Calculated properties

Fr2Cd2BrCl5 (Amm2, #38) was studied in DFT (PBEsol), where its computed energy band gap equals 3.34 eV.

Within MACE-MPA-0 (machine-learned potential), CoPdPt2N (P4/mmm, #123) (remark: without LO-TO splitting) is found to have a highest phonon wavenumber at q = 0 (without LO–TO splitting) of 431 cm^-1.

Within r²SCAN+rVV10, monoclinic As2Se3 (P21/c) (-3% uniaxial strain along [001]) is found to have an energy relative to the unstrained structure of 5.910 meV atom⁻¹ and a longitudinal stress in uniaxial tension (+) or compression (−) of -2.323 GPa.

monoclinic tungsten diphosphide (-1.5% biaxial strain in the (100) plane) was studied in DFT (PBEsol) (remark: without LO-TO splitting), where its highest phonon wavenumber at q = 0 (without LO–TO splitting) equals 490 cm^-1. When unstrained WP2 (C2/m) is measured, the highest zone-centre phonon is 508 cm⁻¹ (single crystal, Raman scattering).

InCu3S2 (C2/m) was studied in BEEF-vdW, where its reciprocal of the direction-averaged inverse hole effective mass equals 1.154 mₑ.

AuVO3 (R-3, #148) was studied in DD-RSH-CAM, where its computed energy band gap equals 1.93 eV.

KCuH2 (I-42d) was studied in PBEsol+D3(BJ), where its volume per atom equals 12.1 Å³/atom.

NiGaP (F-43m, #216) (on the lattice of NiAlP) was studied in HSEsol, where its N(E) within ~0.2 eV of EF equals 0.200 states/eV per atom and its highest spin moment of any atom equals 0.000 μ_B.

Li3MoO3F3 (R3, #146) was studied in DD-PBE0, where its computed lowest direct bandgap equals 7.687 eV.

Within r2SCAN meta-GGA, ordered Ga0.2Al0.8As (I-4, #82) (remark: doubtful) is found to have a CBM effective mass of 0.32 mₑ.

InGa3Sb4 (Pmm2) was studied in TASK, where its reciprocal of the direction-averaged inverse hole effective mass equals 0.067 mₑ.

InCdF3 (Pm-3m, #221) (on the lattice of InZnF3) was studied in HSE06 hybrid DFT, where its computed lowest direct bandgap equals 4.130 eV.

BaHN (Pnma, #62) was studied in PET-MAD-S 1.6 (machine-learned potential), where its volume per atom equals 17.6 Å³/atom.

Within HSE06 hybrid DFT, Zr3O4 (I4/mmm, #139) is found to have a N(E) within ~0.2 eV of EF of 0.174 states/eV per atom.

LaScAsTe (R3m, #160) was studied in PET-OMat-S (machine-learned potential), where its volume per atom equals 27.3 Å³/atom.

Zn2InAl3O8 (R-3m, #166) was studied in r2SCAN meta-GGA, where its CBM effective mass equals 0.33 mₑ.

Within HSE12s, CaAu5 (F-43m) (on the lattice of SrAu5) (remark: doubtful) is found to have a N(E) within ~0.2 eV of EF of 0.291 states/eV per atom.

Within DFT (PBEsol), Ba2Ga2TaNbO10 (P-1, #2) (-1.2% biaxial strain in the (001) plane) (remark: without LO-TO splitting) is found to have a highest phonon wavenumber at q = 0 (without LO–TO splitting) of 876 cm^-1.

Within DFT (PBEsol), LaBiAl2O6 (R3) (+1% biaxial strain in the (0001) plane) is found to have a wavenumber of the lowest-lying optical phonon at the Brillouin zone centre (negative if imaginary) of 86.03 cm^-1, an ε∞ (isotropic average) of 5.605, an orientationally averaged refractive index in the long-wavelength limit of 2.368 and an extraordinary minus ordinary refractive index of -0.035.

B19 VPt (Pmma, #51) (-1.6% uniaxial strain along [010]) was studied in MACE-MPA-0 (machine-learned potential) (remark: without LO-TO splitting), where its highest phonon wavenumber at q = 0 (without LO–TO splitting) equals 221 cm^-1.

Within HISS, MgIrZn (Amm2, #38) is found to have a N(E) within ~0.2 eV of EF of 0.200 states/eV per atom.

CdHgSTe (Pmm2, #25) (-0.8% biaxial strain in the (001) plane) was studied in GAM, where its volume per atom equals 32.7 Å³/atom.

In4NPAs2 (R3m, #160) (+1% uniaxial strain along [1-100]) was studied in r2SCAN meta-GGA, where its unit cell dimension a equals 4.116 Å, its unit-cell parameter c equals 40.31 Å, its D_calc equals 5.551 g/cm3, its mean distance to the closest neighbouring atom equals 2.441 Å, its shortest bond length from P to its first coordination sphere equals 2.526 Å and its maximum distance from P to its first-shell neighbors equals 2.562 Å.

Within DFT (PBEsol), SrAg2Se2 (P-3m1, #164) is found to have a Debye temperature from elastic constants of 191.4 K.